First-principles data

- Cu2RuTi3 (space group P4/mmm), point defect V_Ru (q = 0), 24-atom cell: r2SCAN+D3(BJ) electronic DOS in a window of about ±0.4 eV centered on the Fermi energy 0.856 states/eV per atom, spin polarisation in the vicinity of the Fermi level 1.01 %, highest spin moment of any atom 0.852 μB
- Ti2N (space group P-3m1), O substituting for N, 1 in 9: DFT-PBEsol electronic DOS in a window of about ±0.4 eV centered on the Fermi energy 0.797 states/eV per atom
- CrPtPd6 (space group P4/mmm), Au substituting for Pt, 1 in 4: DFT (r2SCAN) electronic DOS in a window of about ±0.4 eV centered on the Fermi energy 1.227 states/eV per atom, spin polarisation in the vicinity of the Fermi level 39.54 %, highest spin moment of any atom 3.458 μB
- WMo7 (space group R-3m), Nb substituting for Mo (site 1 of 3), 1 in 28: MS-B86bl electronic DOS in a window of about ±0.4 eV centered on the Fermi energy 0.597 states/eV per atom
- Al3AuLa2Pd4 (space group P-4m2): DFT-PBEsol electronic DOS in a window of about ±0.4 eV centered on the Fermi energy 0.604 states/eV per atom
- CaLaSe2 (space group I41/amd), neutral La-on-Ca antisite, 32-atom cell: hybrid DFT (HSE06) electronic DOS in a window of about ±0.4 eV centered on the Fermi energy 0.316 states/eV per atom
- S5Se3VW3 (space group P3m1): DFT (r2SCAN) electronic DOS in a window of about ±0.4 eV centered on the Fermi energy 0.107 states/eV per atom, spin polarisation in the vicinity of the Fermi level -39.76 %, highest spin moment of any atom 0.959 μB
- TiCuAl2 (space group R-3m): DFT (r2SCAN) electronic DOS in a window of about ±0.4 eV centered on the Fermi energy 0.708 states/eV per atom
- Al2CuIr (space group Cmme), point defect Ge_Al (14-fold site), 1 in 24: DFT (LDA) electronic DOS in a window of about ±0.4 eV centered on the Fermi energy 0.157 states/eV per atom
- N2V3 (space group R-3c), point defect N_i (q = 0), 40-atom cell: HISS electronic DOS in a window of about ±0.4 eV centered on the Fermi energy 0.410 states/eV per atom
- AuPd9Sn2 (space group P4/mmm): DFT-PBEsol electronic DOS in a window of about ±0.4 eV centered on the Fermi energy 0.802 states/eV per atom
- Ag2CuAl2 (space group Imm2): r2SCAN+SOC electronic DOS in a window of about ±0.4 eV centered on the Fermi energy 0.293 states/eV per atom
- Fe3In4 (space group C2/m): hybrid DFT (HSE06) electronic DOS in a window of about ±0.4 eV centered on the Fermi energy 0.256 states/eV per atom, spin polarisation in the vicinity of the Fermi level -2.52 %, highest spin moment of any atom 2.983 μB
- AuBi (space group P6_3/mmc): r2SCAN+SOC electronic DOS in a window of about ±0.4 eV centered on the Fermi energy 0.397 states/eV per atom
- B4Co9P2Pd (space group P1), close pair: SOGGA electronic DOS in a window of about ±0.4 eV centered on the Fermi energy 0.981 states/eV per atom, spin polarisation in the vicinity of the Fermi level -18.17 %, net spin magnetization integrated over the cell 5.663 μB, highest spin moment of any atom 0.644 μB
- AgAlGa3 (space group P6_3mc): rev-vdW-DF2 (remark: doubtful) electronic DOS in a window of about ±0.4 eV centered on the Fermi energy 0.341 states/eV per atom
- FeGaMn6N2 (space group Fm-3m), point defect Ga_Mn (q = 0), 40-atom cell: DFT (r2SCAN) electronic DOS in a window of about ±0.4 eV centered on the Fermi energy 0.474 states/eV per atom, spin polarisation in the vicinity of the Fermi level -34.73 %, net spin magnetization integrated over the cell 85.76 μB, highest spin moment of any atom 3.142 μB
- La2NiO4 (space group Cmce): DFT-PBEsol (remark: doubtful: the moment doesn't fit the electron count, so bands are partly filled on this k-mesh) electronic DOS in a window of about ±0.4 eV centered on the Fermi energy 0.271 states/eV per atom, spin polarisation in the vicinity of the Fermi level -44.08 %, highest spin moment of any atom 0.495 μB; vs lab value: ordered moment 1.7 μB (for Ni, roughly, by neutron diffraction)
- Ag3Ga9Sr (space group P-1), point defect V_Ga (q = 0) (site 4 of 5), 26-atom cell: DFT-PBEsol (remark: doubtful: a label or description may not fit the structure that was computed) electronic DOS in a window of about ±0.4 eV centered on the Fermi energy 0.327 states/eV per atom
- Heusler MgNi2In (space group Fm-3m), Sn substituting for Mg, 1 in 8: DFT (LDA) electronic DOS in a window of about ±0.4 eV centered on the Fermi energy 0.584 states/eV per atom
- UIn3 (space group Pm-3m), Ga substituting for In, 1 in 24: DFT-PBEsol electronic DOS in a window of about ±0.4 eV centered on the Fermi energy 1.471 states/eV per atom, net spin magnetization integrated over the cell 0.000 μB
- AlAs3Ga7N5 (space group Cm), point defect Ga_As (q = 0) (site 1 of 3), 32-atom cell: hybrid DFT (HSE06) electronic DOS in a window of about ±0.4 eV centered on the Fermi energy 0.068 states/eV per atom
- Au2Cu3Zn3 (space group Pmmm), point defect Cd_Cu (next to 4 Au, 4 Cu and 4 Zn), 1 in 12: DFT (r2SCAN) (remark: doubtful) electronic DOS in a window of about ±0.4 eV centered on the Fermi energy 0.251 states/eV per atom
- MoNbW4 (space group C2/m), point defect Zr_W (next to 2 Mo, 1 Nb and 5 W), 1 in 24: hybrid DFT (HSE06) (remark: doubtful) electronic DOS in a window of about ±0.4 eV centered on the Fermi energy 0.366 states/eV per atom